formula, space group, case, theory, remark, result, observed
C6FeN6Sn2, "P-3, #147", "sheet, 2 ML", TM, doubtful: the result may have an error that comes from the set-up or the analysis, electron effective mass 1.03 m_e, -
MgSe2TeZn2, "Imm2, #44", "(100) face, 6.2 Å thick", HISS, -, E_vac − E_VBM 6.50 eV, -
Br5CdCs3, "I4/mcm, #140", -, DFT-HSE06, -, cell length a 9.781 Å; lattice constant c 16.11 Å, "a = 9.563, c = 15.862 Å (diffraction)"
MgCdHg3S5, R3m, "Se substituting for S (next to 1 Cd and 3 Hg), 1 in 20", DFT-HSE06, -, calculated max. energy gap near EF 1.020 eV; calculated E_gap (HOMO-LUMO) 1.020 eV, -
InAlS2, Pnma, -, r²SCAN+rVV10, -, electron effective mass 0.29 m_e, -
AlFeGe, "P4/nmm, #129", "substitutional Hg on the Al site, site fraction 1/8", HISS, -, "near-Fermi-level density of states (DOS, window half-width ≈ 0.4 eV) 0.203 states/eV per atom; DOS spin polarization near EF 31.30 %; net spin magnetic moment per cell 7.371 μB; largest on-site spin moment 2.106 μB", -
3R-CuO2Y, -, "substitutional Cd on the Cu site, site fraction 1/7", DFT-PBEsol, -, substitution energy 1.01 eV, -
Al7As5InP3, "Cm, #8", "neutral vacancy on the P sublattice (next to 2 Al and 2 In), supercell size: 48 atoms", r²SCAN+D3(BJ), -, calculated max. energy gap near EF 1.030 eV; calculated E_gap (HOMO-LUMO) 0.000 eV, -
MnHgTe2, R-3m, "(11-20) surface, 5.7 Å film", DFT-r2SCAN, -, net magnetic moment μ 0.84 μB per atom, -
Bi2Sb2STe5, -, "neutral Bi vacancy (next to 2 S and 4 Te) in a sheet, 20-atom cell", DFT-r2SCAN, "doubtful: the cell, or its vacuum, may be too small for this result", mean radial shift ⟨Δr⟩ of the defect's first neighbours (negative if inward) 0.197 Å; maximum displacement of a host atom from its unrelaxed position 0.977 Å, -
Ag4Au4Sn, "I4/mmm, #139", "neutral vacancy on the Au sublattice, 27-atom supercell, referenced to the pure elements", DFT (LDA), doubtful: it includes the strain energy of another functional's geometry, defect formation enthalpy ΔHf 0.98 eV, -
fcc Ni, -, "(311) face, 11.5 Å thick", DFT-PBEsol, -, surface energy γ 2.72 J/m², Ni (Fm-3m): mean surface energy = 1.82 J/m²
BaBiCuSe3, "P-1, #2", "substitutional Co on the Cu site, site fraction 1/6", DFT-PBEsol, -, substitution energy 1.12 eV, -
NbO4V, "P-42_1m, #113", -, vdW-DF, -, "near-Fermi-level density of states (DOS, window half-width ≈ 0.4 eV) 0.397 states/eV per atom; DOS spin polarization near EF 97.53 %; largest on-site spin moment 1.719 μB", -
MgZnO2, Pmma, "(100) surface, 19.1 Å film", DFT-PBEsol, -, surface energy γ 0.88 J/m², -
Au6BiIn2Sb3, "Pm, #6", -, DFT-PBEsol, -, formation energy from the elements -0.12 eV per atom, -
Co4Ge6Zr, "I-42m, #121", "(100) face, 9.2 Å thick", r²SCAN+rVV10, -, surface energy γ 1.97 J/m², -
Au13Cu2, "P-1, #2", "(110) face, 7.9 Å thick", SG4, -, "near-Fermi-level density of states (DOS, window half-width ≈ 0.2 eV) 0.286 states/eV per atom", -
Y3Ag2Al7, C2/m, "Zn substituting for Al (6-fold site), 1 in 21", r²SCAN+rVV10, -, "near-Fermi-level density of states (DOS, window half-width ≈ 0.4 eV) 0.363 states/eV per atom", -
AsMnSe, "P2_1/c, #14", "(001) face, 10.7 Å thick", DFT-PBEsol, -, surface energy γ 0.81 J/m², -
Nb3CN2, Immm, "(001) surface, 18.8 Å film", DFT-r2SCAN, -, "near-Fermi-level density of states (DOS, window half-width ≈ 0.2 eV) 0.410 states/eV per atom", -
AlSb2Y6, "P-62m, #189", "(10-10) face, 7.1 Å thick", DFT-PBEsol, -, work function Φ 3.17 eV, -
TaWCr2, Fm-3m, -, LDA (VWN), -, "near-Fermi-level density of states (DOS, window half-width ≈ 0.2 eV) 0.607 states/eV per atom; Fermi-surface average of vF 5.029 10⁵ m/s", -
Ti2Sn, P63/mmc, -, HISS, -, "near-Fermi-level density of states (DOS, window half-width ≈ 0.4 eV) 0.387 states/eV per atom", -